r2SCAN meta-GGA gives Ti2Co5GaB2 in P4/mbm a modulus of rigidity of 128 GPa and a Young's modulus E of 323 GPa.
r2SCAN meta-GGA predicts that a (0001) slab of rhombohedral Ba-Cu-Ga compound BaCu2Ga in #166 has a r²SCAN ΔE_ads(H) of -0.582 eV.
r2SCAN meta-GGA predicts that B2 MgLi in #221 has a ΔEf of -0.05 eV/atom.
r2SCAN meta-GGA gives PrPdSn in P-62m a ΔEf of -0.95 eV/atom.
r2SCAN meta-GGA predicts that ScNb2Al4 in I4/mmm has a modulus of rigidity of 84 GPa and a Young's modulus E of 205 GPa.
r2SCAN meta-GGA predicts that tetragonal lanthanum iridium palladium germanide (La2IrPd3Ge4) in #115 has a net magnetic moment μ of 0.00 μ_B/atom.
r2SCAN meta-GGA predicts that monoclinic strontium tin niobium oxide (Sr23SnNb4O32) in #8 has a modulus of rigidity of 50 GPa and a Young's modulus E of 127 GPa.
r2SCAN+rVV10 gives Ag2Al2TeS3 in C2 a ρ_calc of 4.45 g/cc, an energy relative to the most stable decomposition products of 70 meV/atom and an E_coh of 3.94 eV/atom.
r2SCAN meta-GGA gives the (100) surface of β-Ti3Au in Pm-3n a surface energy of 2.20 J/m².
r2SCAN meta-GGA predicts that a (10-10) slab of hexagonal ZnLiSb in #186 (remark: on (10−10), next to Sb and Zn) has a DFT-r2SCAN reaction barrier for H2 dissociation from the adsorbed molecular precursor of 1.14 eV, a DFT-r2SCAN reaction barrier for H2 dissociation starting from the free molecule and clean surface of 1.075 eV, a r2SCAN energy of H2 fragments coadsorbed on neighboring sites of 0.71 eV and an energy of the H2 dissociation transition state with the r2SCAN functional of 1.08 eV.
r2SCANh gives trigonal MoPt8Ba8Te7O48 in #149 a ΔEf of -1.59 eV/atom.
r2SCAN+rVV10 predicts that a neutral Se vacancy in CsSnTeSe2 in P-1 (Se-rich) has a formation enthalpy of 0.96 eV.
r2SCANh gives tetragonal magnesium zinc tin sulfide (Mg23Zn8SnS32) in #111 a net magnetic moment μ of 0.00 μ_B/atom.
HSE06 hybrid DFT gives monoclinic barium gallium arsenide (BaGa2As2) in #14 a calculated direct gap Eg^dir of 1.83 eV.
r2SCAN+rVV10 gives triclinic Y-Cd compound Y13Cd2 in #2 (remark: the magnetic order is undecided) a net magnetic moment μ of 0.00 μ_B/atom.
r2SCAN+rVV10 predicts that Y3Pd2 in R-3 has a ρ_calc of 6.58 g/cc, an energy relative to the most stable decomposition products of 13 meV/atom, an E_coh of 5.10 eV/atom and a N(EF) of 1.02 per eV per atom.
GGA-PBEsol gives monoclinic yttrium zirconium nitride (Y2Zr2N3) in #12 a modulus of rigidity of 106 GPa and a Young's modulus E of 261 GPa.
r2SCAN meta-GGA gives a Cl interstitial defect (Cl(i)) in orthorhombic barium nickel germanide (BaNiGe) in #62 a binding energy of a single interstitial Cl atom of 1.55 eV, a V(host + one Cl atom) − V(host) of 30.3 Å^3 and a change in total magnetization of the cell upon insertion of one Cl atom of 0.00 Bohr magnetons.
HSEsol gives triclinic Ga8CuAg7Te8S8 in #1 a net magnetic moment μ of 0.00 μ_B/atom.
r2SCAN meta-GGA gives orthorhombic lithium hafnium nitride (LiHf2N3) in #63 a ΔEf of -1.66 eV/atom.
r2SCAN meta-GGA predicts that triclinic Cu5Bi2B4O14 in #2 has a net magnetic moment μ of 0.04 μ_B/atom.
r2SCAN+rVV10 predicts that orthorhombic rubidium lithium zirconium selenide (Rb2Li2ZrSe4) in #21 has a ρ_calc of 3.73 g/cc, an energy relative to the most stable decomposition products of 32 meV/atom and an E_coh of 3.91 eV/atom.
r2SCAN+rVV10 predicts that Bi2SeS2 in Pnma has a volume per atom of 26.1 Å³ per atom.
r2SCAN meta-GGA gives a (331) slab of cubic Y-Pd-In compound Y2PdIn in #225 a work function φ of 3.47 eV.
r2SCAN meta-GGA gives a (100) slab of monoclinic strontium titanium oxide (SrTi5O11) in #14 a surface energy of 1.02 J/m².
Experimentally, BP (F-43m) has a volume of 11.68 Å³/atom (diffraction). r2SCAN meta-GGA predicts that wurtzite BP has a volume per atom of 11.7 Å³ per atom.
r2SCAN+rVV10 predicts that the (211) surface of LiZnP in F-43m has a surface energy of 1.04 J/m².
HSE06 hybrid DFT predicts that Sr3Ir2O9 in R-3c has a calculated direct gap Eg^dir of 2.33 eV, a ρ_calc of 7.14 g/cc and an energy relative to the most stable decomposition products of 48 meV/atom.
HSE06 hybrid DFT gives NaZnAs in P4/nmm a calculated direct gap Eg^dir of 1.24 eV and a calculated E_gap with SO coupling of 1.14 eV.
r2SCAN meta-GGA gives Ca8Mn3N8 in C2/m a bulk modulus K of 79 GPa.
HSE06 hybrid DFT gives orthorhombic PrAsTe in #62 (remark: 4f levels left out) a calculated electronic band gap of 0.44 eV.
r2SCAN+rVV10 gives a (010) slab of orthorhombic Nd3S2Br5 in #62 a surface energy of 0.29 J/m².